Calculated properties

r²SCAN predicts that Lu3Ru11B4 (space group P6/mmm) has a volume of 14.2 Å³ per atom.

r²SCAN gives LiFeS2 (space group Cm, monoclinic) a volume of 19.8 Å³ per atom.

r2SCAN+U+rVV10 gives Co2TeO6 (space group P21/c, monoclinic) a volume of 10.6 Å³ per atom.

r²SCAN gives NaMn2SbTe (space group I4mm, tetragonal) a volume of 28.3 Å³ per atom.

HSE predicts that NaAl(CO3)2 (space group R-3, rhombohedral) has a volume of 9.9 Å³ per atom.

r²SCAN predicts that Sr3Mg4Zn2N6 (space group P-3m1, trigonal) has a volume of 14.0 Å³ per atom.

r2SCAN+U predicts that BeCr2O7 (space group P42/m, tetragonal) has a volume of 24.9 Å³ per atom.

GGA-PBE gives Ti3TaRe2Pd2 (space group P4/nmm, tetragonal) a volume of 15.8 Å³ per atom.

r²SCAN predicts that URhPdGaGe (space group P4/nmm, tetragonal) has a volume of 18.2 Å³ per atom.

r2SCAN+rVV10 gives ordered CoTe0.5Se0.5 (space group P-6m2, hexagonal) a volume of 17.1 Å³ per atom.

r2SCAN+rVV10 predicts that cesium nitrate (space group R-3m, rhombohedral) (ISPIN = 1) has a volume of 18.4 Å³ per atom. In experiments on CsNO3 (P31), the volume is 18.00 Å³/atom (diffraction).

r2SCAN+U gives Mg5Co2O7 (space group C2/m) a volume of 9.4 Å³ per atom.

r²SCAN predicts that HfFe6Ga6 (space group C2/m, monoclinic) has a volume of 13.8 Å³ per atom.

r²SCAN gives SrVNiAs2 (space group P4/nmm) a volume of 19.5 Å³ per atom.

r²SCAN gives Ti2ZnGa (space group P4/mmm, tetragonal) a volume of 15.5 Å³ per atom.

r2SCAN+U predicts that Ti4F9 (space group Pm-3m, cubic) has a volume of 10.8 Å³ per atom.